Simulation summary

[HSE06] Pt7I8Br6 in Pnnm: calculated band gap = 2.16 eV
[r2SCAN, from the optical spectrum] AuBaO2 in P4/mmm, #123: plasma energy of the free electrons = 4.94 eV
[r2SCAN] InO19Ta7 in P-6c2, #188: free path beyond which half of the heat is carried at 300 K by the Boltzmann equation in r2SCAN = 2.3 nm, share of the heat-carrying phonons' scattering that is by four-phonon collisions at 300 K by the Boltzmann equation in r2SCAN = 14.2 %
[r2SCAN] Ca3O8Sc4 in C2/m, #12, (0 0 1) face: work function = 3.10 eV
[r2SCAN with the gap of HSE06, with independent particles] CdI2-type S2Si: highest principal refractive index at 1550 nm = 2.71
[G0W0 from r2SCAN (with r2SCAN's spin-orbit coupling added)] Tl2BaSnTe4 in Pnma: calculated least direct gap by G0W0 with spin-orbit coupling = 1.55 eV, calculated excess of the least direct gap over the band gap by G0W0 with spin-orbit coupling = 0.07 eV
[first-order quasi-harmonic phonons in HSE06 (with r2SCAN's k-mesh correction)] Be2SiO4 in I-42d: volume at 300 K with vibrations by HSE06 = 8.18 Å³ per atom, share of the positive part of the expansion at 300 K that modes with a negative Grüneisen parameter cancel, by HSE06 = 2 %; vs expt.: Be2SiO4 (R-3): volume = 8.85 Å³/atom (diffraction)
[PBEsol] HoScZn in Pnma: shear modulus = 34 GPa, Young's modulus = 87 GPa
[r2SCAN+rVV10] Cu4S5 in I-42m, #121: energy of formation = -0.12 eV/atom
[HSE06] O6TiTl2W in Imma, #74: volume = 14.2 Å³/atom
[vdW-DF-cx] AsRuSe in Pc, #7: net moment = 0.00 μB/atom
[DD-r2SCANH with spin-orbit coupling] olivine-type GeMg2S4: excess of the least direct gap over the band gap by DD-r2SCANH = 0.13 eV
[r2SCAN] La4ThPo5 in I4/m: density = 8.43 g/cm³, energy above competing phases = 70 meV/atom, cohesive energy = 4.57 eV/atom, states at Fermi level = 0.81 per eV per atom
[r2SCAN] Ag3Al3Zn5 in R3m, #160: net moment = 0.00 μB/atom
[r2SCAN+rVV10] ordered GeSe0.8S0.2 in C2/m, #12: energy of formation = -0.16 eV/atom
[r2SCAN] GaNi6Sc2 in C2/m, #12: bulk modulus = 155 GPa
[HSE06] MgNb6O16 in Pm: calculated band gap = 3.10 eV
[r2SCAN] Co2Fe3NiSi2 in P-4m2, #115: density = 7.53 g/cm³, energy above competing phases = 28 meV/atom, cohesive energy = 5.03 eV/atom, states at Fermi level = 0.49 per eV per atom
[r2SCAN+rVV10] Cd7In3KRb2Sb13Tl in Cm, #8: net moment = 0.00 μB/atom
[r2SCAN] Al2CO in Pna21, #33: energy of formation = -1.43 eV/atom
[r2SCAN] ordered Sn0.25Ge0.25Si0.5 in I-42d, #122: shear modulus = 51 GPa, Young's modulus = 125 GPa
[an optimally tuned hybrid (PBE-based)] BH2NO in Cc, #9: calculated excess of the least direct gap over the band gap, by the optimally tuned hybrid = 0.00 eV, tuned share of exact exchange at short range = 34.4 %, spread of the Wannier function that it's tuned on = 0.84 Å²
[r2SCAN+rVV10] As3Ca2GaInPt in P-6m2, #187: volume = 23.6 Å³/atom
[r2SCAN+rVV10] CsBaSr2 in Fm-3m: highest plasma frequency of any direction = 1.60 eV
[r2SCAN+U] Rb3NiO3 in P21/c: bulk modulus = 31 GPa
[r2SCAN+rVV10] Cu7TlS in P4/nmm: bulk modulus = 71 GPa
[HSE06] AsP7 in P1, #1: calculated least direct gap = 1.53 eV, density = 3.06 g/cm³
[r2SCAN] Bi5In2O12 in C2/m, #12: net moment = 0.00 μB/atom
[Boltzmann equation in PET-MAD, on a structure that the potential relaxed and DFT didn't] W5MoO12 in P212121, temperature: 300, grain: 50: mean lattice thermal conductivity in grains of 50 nm at 300 K by the Boltzmann equation in a learned potential = 4.73 W/(m K)
[r2SCAN] MgCu5Cd4 in P4/m, (310) surface: surface energy = 1.05 J/m2
[LDA] GaPRu2 in P21, #4: bulk modulus = 210 GPa
[r2SCAN] Zn8(NH2)8ClF7 in P1: hydrostatic piezoelectric coefficient = 18.3 pC/N, largest piezoelectric shear coefficient = 39.8 pC/N, largest coupling of a shear thickness vibration = 15.5 %